AlBAs2 [I-42d]; HSE06; calculated min. direct gap 1.46 eV
LiCaAlF6 [P312]; HSE06; calculated min. direct gap 9.91 eV; ρ_calc 3.06 g cm⁻³; vs experiment: LiCaAlF6 (Li2ZrF6 type, P-31c): band gap 12.65 eV; LiCaAlF6 (trigonal, P-31c): density 2.99 g/cm³ (300 K)
Na2Ca2ThO5 [C2/m]; HSE06; calculated min. direct gap 5.54 eV
Mg₂Sc₃SbO₉ [P3c1, #158]; HSE06; calculated min. direct gap 5.72 eV
LiAlSe₂ (lithium aluminum selenide) [I4̄2d, #122]; HSE06; calculated min. direct gap 4.00 eV; ρ_calc 3.41 g cm⁻³; formation energy with respect to competing phases -95 meV atom⁻¹; vs experiment: LiAlSe2 (Pna21): band gap 3.6 eV (powder, optical band gap)
PdICl [P2₁2₁2, #18]; HSE06; calculated min. direct gap 1.67 eV
Al₂Se₃ (aluminum selenide) [Cc, #9]; HSE06; calculated min. direct gap 2.92 eV; ρ_calc 3.79 g cm⁻³; vs experiment: band gap 3.1 eV (α, monoclinic), density 3.91 g/cm³ (monoclinic)
cobalt manganese sulfide CoMnS₂ [R3m, #160]; r2SCAN; calculated min. direct gap 1.24 eV
CuAlPN₃ [P2₁, #4]; r2SCANh; calculated min. direct gap 3.47 eV; ρ_calc 4.51 g cm⁻³; formation energy with respect to competing phases 43 meV atom⁻¹
magnesium vanadium oxide Mg₇V₂O₉ [P3̄1m, #162]; PBE; calculated min. direct gap 1.11 eV
Li₃AlF₆ (lithium hexafluoroaluminate) [R3, #146]; HSE06; calculated min. direct gap 10.98 eV
high-temperature clinoenstatite (magnesium metasilicate); HSE06; calculated min. direct gap 6.73 eV; ρ_calc 3.08 g cm⁻³; formation energy with respect to competing phases 8 meV atom⁻¹; vs experiment: MgSiO3 (enstatite, Pbca): band gap 8.8 eV (300 K, normal-incidence specular reflectance), density 3.19 g/cm³ (initial density before shock)
vacancy-ordered double perovskite K2PdCl6 [Fm-3m]; HSE06; calculated min. direct gap 2.27 eV
cesium cadmium fluoride Cs₃Cd₂F₇ [I4/mmm, #139]; HSE06; calculated min. direct gap 6.83 eV
TeSe [P1, #1]; HSE06; calculated min. direct gap 1.12 eV; vs experiment: Se0.5Te0.5 (alloy, P3121): optical gap 0.75 eV (approximate, nominal composition, optical absorption)
Cs₂Pt₃Te₂O₁₂ [P1̄, #2]; HSE06; calculated min. direct gap 2.90 eV
BaTa2WSe6 [P6322]; HSE06; calculated min. direct gap 1.52 eV
LiAsO₃ (lithium metaarsenate) [Fddd, #70]; r2SCANh; calculated min. direct gap 5.28 eV; ρ_calc 4.58 g cm⁻³; vs experiment: LiAsO3 (C2/c): density 3.66 g/cm³ (single crystal, pycnometry)
tetragonal YOCl [P4/nmm]; HSE06; calculated min. direct gap 6.44 eV
cesium sodium lead fluoride CsNa₂Pb₂F₇ [I4/mmm, #139]; HSE06; calculated min. direct gap 4.33 eV
lithium molybdenum sulfide LiMoS₂ [P1̄, #2]; HSE06; calculated min. direct gap 1.64 eV
NaGa₂PTe₂ [Amm2, #38]; HSEsol; calculated min. direct gap 0.91 eV; ρ_calc 4.69 g cm⁻³
KC₂N₃ (potassium dicyanamide) [P6̄2m, #189]; HSE06; calculated min. direct gap 4.28 eV
Cs₂MnTeO₆ [P6̄m2, #187]; r2SCAN+U; calculated min. direct gap 2.83 eV
LaHfSbO6 [P-6c2]; HSE06; calculated min. direct gap 5.22 eV
MgZrF6 [Fm-3m]; PBE; calculated min. direct gap 6.82 eV
CuCrS₂ (copper chromium disulfide) [R3m, #160]; PBEsol; calculated min. direct gap 0.68 eV; vs experiment: CuCrS2 (R3m): smallest direct gap 1.21 eV (nanostructure, UV-vis-NIR absorption)
LiAlTe₂ (lithium aluminum telluride) [Pna2₁, #33]; HSE06; calculated min. direct gap 3.31 eV; calculated E_gap with SO coupling 2.89 eV; ρ_calc 3.99 g cm⁻³; formation energy with respect to competing phases -53 meV atom⁻¹
sodium copper manganese oxide Na₄CuMn₅O₁₀ [P1̄, #2]; r2SCAN; calculated min. direct gap 0.97 eV
barium indium oxide Ba₃In₂O₆ [I4/mmm, #139]; PBE; calculated min. direct gap 1.43 eV
K₂Mn₂O₃(SeO₃)₂ [R3m, #160]; r2SCAN+U; calculated min. direct gap 2.28 eV
Bi2ThO4Se [P4/mmm]; HSE06; calculated min. direct gap 1.55 eV